DFT results

Ga₂Rh₄HfLi (P4/mmm, tetragonal) | r2SCAN | bulk modulus K: 184 GPa
Cu₃Ni₄V₂ (C2/m, monoclinic) | r2SCAN | bulk modulus K: 201 GPa
Rh₇AsP₃ (R3m, rhombohedral) | r2SCAN | bulk modulus K: 199 GPa
sarcopside-type Fe₃P₂O₈ | r2SCAN+U | bulk modulus K: 98 GPa
Rb₂GeO₃ (Cmc2₁, orthorhombic) | r2SCAN | bulk modulus K: 44 GPa
YNaBr₄ (P2/c, monoclinic) | r2SCAN | bulk modulus K: 18 GPa
TiSc₃C₂ (P4̄m2, tetragonal) | r2SCAN | bulk modulus K: 97 GPa
Cd₂CuTlS₄ (Pmn2₁, orthorhombic) | r2SCAN+rVV10 | bulk modulus K: 65 GPa
InNi₅Te₂ (I4/mmm, tetragonal) | r2SCAN | bulk modulus K: 33 GPa
BiLi₇Se₂ (Immm, orthorhombic) | r2SCAN | bulk modulus K: 31 GPa
Ba₄Ti₂O₉ (P4/mmm, tetragonal) | r2SCAN+U+rVV10 | bulk modulus K: 112 GPa
Ga₃In₂La₃O₁₂ (Ia3̄d, cubic) | r2SCAN | bulk modulus K: 149 GPa
Ti₅Ba₂O₇N₂ (Fmm2, orthorhombic) | r2SCAN | bulk modulus K: 158 GPa
Ti₂FeMnAcBa₃O₁₂ (I4₁/amd, tetragonal) | r2SCAN | bulk modulus K: 173 GPa
CsRbBa2Hf2Ta2O12 (P-4m2) | r2SCAN | bulk modulus K: 175 GPa
HfGe (P6₃/mmc, hexagonal) | r2SCAN | bulk modulus K: 119 GPa
KH₂N₃O₉ (P1, triclinic) | r2SCAN+rVV10 | bulk modulus K: 13 GPa
Pd3PtB2 (P21) | r2SCAN | bulk modulus K: 196 GPa
Sr2CaO3 (P-3m1) | r2SCAN+rVV10 | bulk modulus K: 103 GPa
Mn2O3 (R-3) | r2SCAN+U | bulk modulus K: 177 GPa [experiment: Mn2O3 (Ia-3): bulk modulus = 169.1 GPa (powder, synchrotron X-ray diffraction in a diamond anvil cell)]
ZnCdSeS (Pca2₁, orthorhombic) | r2SCAN | bulk modulus K: 63 GPa
Hf₂N₂IBr (P2₁/m, monoclinic) | r2SCAN | bulk modulus K: 31 GPa
Sc₂SeS (R3̄m, rhombohedral) | r2SCAN | bulk modulus K: 96 GPa
CdHg₈PbTl₂Rb₄S₁₆ (F222, orthorhombic) | r2SCAN | bulk modulus K: 19 GPa
Ga₇Ni₈Mn (Pmmm, orthorhombic) | r2SCAN | bulk modulus K: 172 GPa
Be₃Ni (Fm3̄m, cubic) | r2SCAN | bulk modulus K: 161 GPa
Sc₄SeS₄ (C222₁, orthorhombic) | r2SCAN | bulk modulus K: 82 GPa
Cu₆YCa₇O₁₂Cl₄ (Amm2, orthorhombic) | r2SCAN+rVV10 | bulk modulus K: 97 GPa
Sr5CuO3(O2)3 (P2/m) | r2SCAN+U+rVV10 | bulk modulus K: 90 GPa
As2S7 (Imm2) | r2SCAN+rVV10 | bulk modulus K: 15 GPa
PdRe₃Ti₄ (P4/mmm, tetragonal) | r2SCAN | bulk modulus K: 224 GPa
Al₄Ba (I4/mmm, tetragonal) | r2SCAN | bulk modulus K: 54 GPa